compound  space group  system  theory  volume [Å^3/atom]  experiment
tetragonal YC2  I4/mmm, tetragonal  uniaxial strain ε = -1% along [110]  HSE06  13.7  unstrained YC2 (I4/mmm): volume 13.95 Å³/atom (diffraction)
intermetallic Zr3Ti3GaBi2  P-62m, hexagonal  -  r²SCAN  20.7  -
intermetallic HfNi2Ru4Zn  Amm2, orthorhombic  (001) in-plane biaxial strain of -0.75%  HSE06  13.5  -
Lu2OS2  P21/c  -  PBEsol  17.7  -
hafnium niobium fluoride HfNbF6  Fm-3m, cubic  (111) in-plane biaxial strain of +0.5%  PBEsol  17.5  -
ordered CdS0.8Se0.2  I4/m, tetragonal  uniaxial strain ε = +2% along [001]  TM  20.7  -
A15 V3Pt  Pm-3n, cubic  (001) in-plane biaxial strain of -2%  PBEsol  13.1  unstrained V3Pt (Pm-3n): volume 13.95 Å³/atom (diffraction)
Cs2TaCl4I2  I4/mmm, tetragonal  -  LDA  30.9  -
yttrium rhodium silicide YRh2Si2  I4/mmm, tetragonal  -  HSE06  16.1  -
MgB2Te4  I4/m, tetragonal  -  HSE06  26.4  -
Ge2Te3  P-31m, trigonal  uniaxial strain ε = +0.5% along [0001]  rev-vdW-DF2  29.5  -
C7H10N2O2  P-1  -  r2SCAN+rVV10  8.1  volume 8.66 Å³/atom (150 K, diffraction)
SrMoO3  Imma  -  PET-OMat-S (machine-learned potential)  13.3  -
intermetallic Ru3Co2Al5  R-3m, rhombohedral  at 6 gigapascals  LAK  12.5  -
Ba2PbTe3  P-3m1  -2% biaxial strain in the (0001) plane  r²SCAN  40.1  -
ruthenium cobalt nickel silicide RuCo2Ni2Si10  R3m, rhombohedral  uniaxial strain ε = +2.4% along [0001]  r²SCAN  13.2  -